Q: What does BLYP give for the L11-ordered AuCu(10-10) surface (12.2 Å slab)?
A: The calculated band gap is 0.00 eV.

Task: estimate the PET-OMat-S (machine-learned potential) result for GaAl4P2As3 (Imm2, No. 44).
Answer: lowest optical phonon at the zone centre (negative if imaginary) 68.40 cm⁻¹

Q: What does GAM give for NaLiTe (Pnma, No. 62)?
A: The volume is 26.5 Å³/atom.
Experimentally, NaLiTe (Pnma) has a volume of 25.07 Å³/atom (diffraction).

Task: estimate the r2SCAN result for scandium substituting for barium in trigonal BaSi2 (P-3m1, No. 164) (doped with 11.1% scandium).
Answer: lattice constant a 4.033 Å, lattice constant c 5.262 Å, mean distance from the doped site to its 6 nearest neighbours 3.063 Å and change in volume per atom -3.160 %